In experiments on AgCuZnSnSe4 (alloy, I-4), the band gap is 1.12 eV (film). AgCuZnSnSe4 [I-4] was studied in HSE06+D3, where its calculated least direct gap equals 0.94 eV, its calculated band gap with spin-orbit coupling equals 0.87 eV, its density equals 5.85 g/cm³ and its energy above competing phases equals 15 meV/atom. NiRuF6 [R-3] was studied in r²SCAN+U+rVV10, where its bulk modulus equals 52 GPa. tetragonal AgMg3Se4 [No. 121] was studied in r²SCAN+rVV10, where its redness a* less yellowness b* equals 12.5. rhombohedral CdIn4Sb4S [No. 160] was studied in HSE06+D3, where its net magnetic moment equals 0.00 μB per atom. Within r²SCAN+rVV10, tetragonal ordered MgTe0.8S0.2 (1 3 0) [No. 82] is found to have a surface energy of 0.58 J/m². Within vdW-DF-cx, monoclinic SbTe2Se6 [No. 12] is found to have a density of 5.92 g/cm³, an energy above competing phases of 29 meV/atom and a states at Fermi level of 0.32 per eV per atom. Within DFT (PBEsol), Sc2HfN2 [R-3m] is found to have a net magnetic moment of 0.00 μB per atom. Within r2SCAN meta-GGA, CaNb2Ru3 [P4/mmm] is found to have a spin polarisation of the current, negative for the minority spin of 0.00 %, a lowest plasma frequency of any direction of 2.29 eV, a highest plasma frequency of any direction of 2.43 eV, a resistivity times mean free path of 34.3 10⁻¹⁶ Ω m², a resistivity times mean free path, along the best axis of 34.1 10⁻¹⁶ Ω m² and a resistivity times mean free path, along the worst axis of 34.3 10⁻¹⁶ Ω m². Within HSE06 hybrid DFT, AlGeP [P3m1] is found to have a calculated least direct gap of 1.75 eV, a calculated band gap with spin-orbit coupling of 1.18 eV, a density of 3.38 g/cm³ and an energy above competing phases of 63 meV/atom. Experimentally, AgBiOSe (P4/nmm) has a band gap of 0.95 eV (powder, diffuse reflectance). Within HSE06 hybrid DFT, tetragonal AgBiOSe [No. 129] is found to have a calculated band gap of 1.13 eV. When FeB (Pnma) is measured, the formation enthalpy is -71.2 kJ/mol (orthorhombic). beta-FeB [No. 62] was studied in r2SCAN meta-GGA, where its formation energy equals -0.25 eV per atom. Within HSE06 hybrid DFT, tetragonal Sr2OTe [No. 129] is found to have a calculated band gap of 2.84 eV. Within r²SCAN+U+rVV10, rhombohedral CaCoF6 [No. 148] is found to have a bulk modulus of 33 GPa. Within r²SCAN+rVV10, rhombohedral ZnNiF6 [No. 148] is found to have a formation energy of -2.09 eV per atom. Within r2SCAN meta-GGA, cubic V3Re [No. 225] (remark: the magnetic order is undecided) is found to have a net magnetic moment of 0.04 μB per atom. hexagonal CaCd4In [No. 191] was studied in r2SCAN meta-GGA, where its density equals 6.92 g/cm³, its energy above competing phases equals 67 meV/atom and its states at Fermi level equals 0.45 per eV per atom.